Simulation summary

r²SCAN gives NaSi [C2/c] a volume per atom of 23.7 A^3/atom. In the lab, NaSi (C2/c) shows a volume of 24.23 Å³/atom (293 K, diffraction).

r²SCAN+rVV10 gives BaRh2Zn3 [Cmcm] (remark: metallic, and in good metals electrons carry most of the heat) a Debye average elastic wave velocity (vm) of 2.01 km/s, a highest acoustic velocity v_max over all propagation directions of 4.49 km/s, a min. single-crystal sound speed (all directions) of 1.38 km/s, a characteristic acoustic impedance of the polycrystalline material of 31.1 MRayl and a Cahill minimum thermal conductivity κ_min at 300 K of 0.56 W/m-K.

r²SCAN gives a (10-11)-oriented Ca3Cu8Sn4 surface [P63mc] a surface energy per unit area of 0.98 J/m².

r²SCAN+rVV10 predicts that K6Si2O7 [P21/c] has a magnetic moment per atom of 0.00 μB per atom.

r²SCAN gives a (041)-oriented Sc5Rh2In4 surface [Pbam] a WF of 3.77 eV.

r²SCAN predicts that a (111)-oriented Heusler LuPd2In surface [Fm-3m] has a surface energy per unit area of 1.46 J/m².

r²SCAN predicts that a (001)-oriented Sc2SiS surface [I41/amd] has a surface energy per unit area of 0.83 J/m².

HSE06 gives Cd4ZnS5 [R3m] a p-type Fermi surface complexity factor calculated with the HSE06 hybrid functional of 1.1, a mh* in the lightest direction (HSE06) of 0.84 m0, a HSE06 hole effective mass along the heaviest direction of 3.62 m0, a min[E_VB1(k) − E_VB2(k)] for the top two valence bands near the VBM (HSE06) of 0.04 eV, an assured HSE06 complexity factor for holes of 1.1 and an assured HSE06 hole DOS effective mass of 1.21 m0.

r²SCAN+U predicts that a neutral O vacancy in ZnCo3Fe8O16 [Cm] (O-rich) has a defect formation enthalpy ΔHf of 3.94 eV.

r²SCAN predicts that the (0001) surface of Mn3Pt [P63/mmc] has a WF of 4.54 eV.

r²SCAN predicts that a neutral vacant Se site in RuAsSe [P21/c] has a total magnetic moment change ΔM upon vacancy formation of 0.00 μ_B.

the study of a defect (r²SCAN+rVV10, along one configuration coordinate) predicts that As on Se's site in Mg4Se3S [R3m] has a Huang-Rhys factor of the defect of 17.6 and a RT width of the acceptor PL band of 0.44 eV.